Calculated properties

Formula  Symmetry  System  observed  Theory  Remark  Result
Y5CuIn4  P4/mmm  (110) surface, 7.4 Å film  -  PBEsol  -  near-Fermi-level density of states (DOS, window half-width ≈ 0.2 eV) 0.844 states/eV per atom
SrCaSn  Pnma, No. 62  -  -  PBEsol  -  E_form -0.72 eV per atom
Sb2SeS2  -  two-dimensional crystal  -  HSE06@PBE  -  calculated energy gap 1.41 eV
BiSb2GaTe6  P1, No. 1  two-dimensional crystal, 1 ML  -  HSE06  doubtful: this k-mesh is coarse for a metal  electron affinity (EA) 4.42 eV
orthorhombic NiGe  Pnma  (010) surface, 6.9 Å film  -  r2SCAN  -  mean nearest-neighbour distance 2.312 Å; distance between the top and bottom atomic planes of the slab 5.117 Å; minimum interatomic distance 2.300 Å
Cu2HgSiTe2S2  Fmm2, No. 42  -  -  M08-HX  doubtful  calculated energy gap 3.38 eV
Cd3B2O6  P-1, No. 2  neutral vacant oxygen site (site 3 of 6), 44-atom simulation cell, with respect to the elemental phases  -  r2SCAN+D3(BJ)-ATM  doubtful: it includes the strain energy of another functional's geometry  E_form 5.21 eV
RuIr3  Pm-3m, No. 221  neutral vacant ruthenium site, periodic cell with 32 atoms  -  HISS  -  near-Fermi-level density of states (DOS, window half-width ≈ 0.4 eV) 0.616 states/eV per atom
Cu4NiSi2S7  P1  Ge substituting for Si, 1 in 4  -  PET-OMat-S (machine-learned potential)  -  substitutional energy 0.73 eV
CoPtPdNi  I-4m2, No. 119  -  -  EAM (force field)  -  C44 93.77 GPa; Poisson's ratio (Voigt–Reuss–Hill average) 0.370; polycrystalline P-wave velocity 4.640 km/s; shear sound speed (polycrystalline) 2.110 km/s; elastic Debye temperature θD 302.2 K
double perovskite Ba2ScSbO6  -  germanium-on-antimony substitution, 1-in-4 replacement  undoped Ba2ScSbO6 (Fm-3m): band gap = 4.2 eV (powder, diffuse reflectance)  r2SCAN  -  calculated maximum gap around the Fermi energy 4.097 eV; calculated energy gap between occupied and unoccupied states 0.000 eV
Fe2Ge  -  slab cut parallel to the (110) plane, thickness ≈ 11 Å  -  PBEsol  -  near-Fermi-level density of states (DOS, window half-width ≈ 0.2 eV) 0.732 states/eV per atom; spin polarization near the Fermi level -33.34 %; maximum atom-resolved spin moment 2.382 μ_B
VNi2Al  P4/mmm  (110) surface, 7.5 Å film  -  r2SCAN  doubtful: the cells may be in different spin or electronic states, so their differences needn't come from the stated change  near-Fermi-level density of states (DOS, window half-width ≈ 0.2 eV) 0.762 states/eV per atom
Hf3CoNi2Al3  P-62m, No. 189  -  -  HISS  -  calculated energy gap 0.00 eV
wolframite-type gallium orthotantalate  P2/c, No. 13  sodium-on-tantalum substitution, 1-in-8 replacement  -  mBEEF  doubtful: it includes the strain energy of another functional's geometry  substitutional energy 12.17 eV
CBiO3  -  neutral vacant carbon site in a sheet, 40-atom simulation cell, with respect to the elemental phases  -  PBEsol  -  E_form 8.55 eV
platinum(IV) selenide  -  two-dimensional crystal  -  optPBE-vdW  -  VBM depth below vacuum 5.87 eV
Ca3ZrTa3N8  R-3m, No. 166  neutral vacant tantalum site, periodic cell with 30 atoms  -  SOGGA  -  near-Fermi-level density of states (DOS, window half-width ≈ 0.4 eV) 0.318 states/eV per atom
Na2Cu3Ge4O12  P-1, No. 2  antimony-on-germanium substitution (5-fold site), 1-in-8 replacement  -  HSE03  not the ground state; doubtful  net spin magnetic moment per cell 3 μ_B; maximum atom-resolved spin moment 0.743 μ_B
TiPdZnAl  F-43m  neutral Al vacancy, 32-atom cell  -  r2SCAN  -  near-Fermi-level density of states (DOS, window half-width ≈ 0.4 eV) 0.410 states/eV per atom
MoPd12  Im-3, No. 204  neutral molybdenum-on-palladium antisite, periodic cell with 26 atoms  -  vdW-DF-C09  -  near-Fermi-level density of states (DOS, window half-width ≈ 0.4 eV) 1.021 states/eV per atom
CsKIn3  I4/mmm, No. 139  -  -  LDA+SOC  -  mean atomic volume 35.1 Å³/atom
AlB2-type yttrium diboride  -  -  -  PET-OMat-S (machine-learned potential)  -  compression modulus 150 GPa
SrAgZn2In  Imm2, No. 44  -  -  r2SCAN  -  mean atomic volume 22.7 Å³/atom